DFT results

* PtS2 [P-3m1, trigonal]: rev-vdW-DF2 (remark: without LO-TO splitting) top zone-centre optical mode 333 1/cm; vs experiment: PtS2 (P-3m1): highest zone-centre phonon 343 cm⁻¹ (film, Raman)
* MoSiC2 [P3m1], +0.8% biaxial strain in the (0001) plane: PBE (remark: without LO-TO splitting) top zone-centre optical mode 740 1/cm
* CsCl-type CsI [Pm-3m, cubic]: PBE (remark: without LO-TO splitting) top zone-centre optical mode 46 1/cm; vs experiment: highest zone-centre phonon 63.71 cm⁻¹ (measured phonon dispersion)
* YB6 [Pm-3m, cubic]: LDA (remark: without LO-TO splitting) top zone-centre optical mode 1389 1/cm
* CaSi [Cmcm, orthorhombic], in the SrSi lattice: PET-OMat-S (machine-learned potential) (remark: without LO-TO splitting) top zone-centre optical mode 309 1/cm; vs experiment: CaSi (Cmcm): highest zone-centre phonon 355.9 cm⁻¹ (film, micro-Raman at room temperature)
* MnB2 [P6/mmm, hexagonal], -1.2% biaxial strain parallel to (11-20): r²SCAN (remark: not the ground state; doubtful; without LO-TO splitting) top zone-centre optical mode 704 1/cm
* GeSiO4 [Cmmm, orthorhombic], uniaxial strain ∥ [100]: -1%: PBE (remark: without LO-TO splitting) top zone-centre optical mode 856 1/cm
* In5PAs4 [I-4, tetragonal], (001) plane strained biaxially by +2%, remaining dimensions unchanged: GFN1-xTB (tight binding) (remark: without LO-TO splitting) top zone-centre optical mode 305 1/cm
* CdZnO2 [P3m1, trigonal], uniaxial strain ∥ [0001]: -2%: PBEsol (remark: without LO-TO splitting) top zone-centre optical mode 548 1/cm
* B1 YAs, uniaxial strain ∥ [001]: -2.25%: PBEsol (remark: without LO-TO splitting) top zone-centre optical mode 220 1/cm
* YLuO3 [R-3c]: SevenNet-0 (machine-learned potential) (remark: without LO-TO splitting) top zone-centre optical mode 626 1/cm
* LuTiSi [P4/nmm]: PBE (remark: without LO-TO splitting) top zone-centre optical mode 302 1/cm
* NaIn [Fd-3m, cubic]: PBEsol (remark: without LO-TO splitting) top zone-centre optical mode 186 1/cm
* NaNbS3 [R3c]: PBEsol (remark: without LO-TO splitting) top zone-centre optical mode 459 1/cm
* 3C-SiC, +3% biaxial strain parallel to (001): SCAN (remark: without LO-TO splitting) top zone-centre optical mode 760 1/cm; vs experiment: unstrained SiC (3C (zinc blende), F-43m): highest zone-centre phonon 797.5 cm⁻¹ (292 K, FTIR reflectance)
* CdSnO2 [P4mm, tetragonal]: r2SCAN+rVV10 (remark: without LO-TO splitting) top zone-centre optical mode 503 1/cm